Simulation summary

At the hybrid DFT (HSE06) level, the (110) facet of MnFe2Co intermetallic in Pmm2, orthorhombic (film thickness 5.7 Å) shows a calculated bandgap of 0.0 eV.
According to r²SCAN+SOC, a neutral Zn vacancy (site 1 of 4) in Zr3PdZn8 in Cm (36-atom cell) has a mean density of states in a window of roughly ±0.4 eV centred on E_F of 0.570 states/eV per atom.
At the DFT (PBEsol) level, perovskite YTiO3 in Pnma, orthorhombic (remark: doubtful: differences from other cells or methods may come from unequal k-meshes, smearings or other settings) shows a maximum atom-resolved spin moment of 0.660 Bohr magnetons. Experiment gives it an ordered moment of 0.753 μB (for Ti, the component along the 7.6 Å axis, at 2 K, by neutron diffraction, on a powder).
According to hybrid DFT (HSE06), substitutional Ni on the Cu site (NiCu) in potassium copper phosphide (K2CuP) in Cmcm, orthorhombic (1 out of 8) has a calculated largest energy gap near the Fermi level of 1.936 eV, a calculated energy of the lowest unoccupied state relative to the highest occupied state of 1.936 eV, a total magnetic moment per cell of 1 Bohr magnetons and a maximum atom-resolved spin moment of 0.940 Bohr magnetons.
At the HISS level, substitutional Ga on the Si site (Ga_Si) (5-fold site) in lanthanum vanadium iridium silicide (La2VIr4Si3) in P-4m2, tetragonal (1 out of 9) shows a mean density of states in a window of roughly ±0.4 eV centred on E_F of 0.366 states/eV per atom, a DOS spin polarization near E_F of -11.84 %, a total magnetic moment per cell of 5.53 Bohr magnetons and a maximum atom-resolved spin moment of 1.844 Bohr magnetons.
According to DFT (r2SCAN), a neutral S vacancy defect (VS) (next to 5 Ba and 1 Sn) in barium tin sulfide (Ba3SnS4) in Pmm2, orthorhombic (32 atoms/cell) has an average outward breathing displacement of the defect's nearest neighbours of -0.041 Å and a maximum host-atom displacement Δr_max of 0.693 Å.
At the DFT-LDA level, the (001) facet of strontium calcium oxide (Sr4CaO5) in I4/m, tetragonal (film thickness 7.6 Å) (remark: doubtful: it includes the strain energy of another functional's geometry) shows a γ_surf of 0.7 J/m².
At the hybrid DFT (HSE06) level, a neutral interstitial N atom (N_i) in CoPtNi2 intermetallic in I-4m2, tetragonal (32 atoms/cell) (remark: doubtful: the cells may be in different spin or electronic states, so their differences needn't come from the stated change) shows a total magnetic moment per cell of 31.41 Bohr magnetons and a maximum atom-resolved spin moment of 2.353 Bohr magnetons.
According to MGGAC, the (001) surface of In2Al in C2/c (13.3 Å film) has an E_vac − E_F of 4.1 eV.
According to DFT (PBEsol), the (110) facet of MgTi2Nb intermetallic in P4/mmm, tetragonal (film thickness 4.7 Å) has a γ_surf of 1.7 J/m².
According to SevenNet-l3i5 (machine-learned potential), a neutral Te-on-In antisite defect (TeIn) in barium indium telluride (Ba2InTe4) in P2_1/m, monoclinic (vs. pure elements, 28 atoms/cell) has a formation enthalpy of 1.2 eV.
According to rVV10, CdClI in P21/m has a formation energy of -1.1 eV atom⁻¹.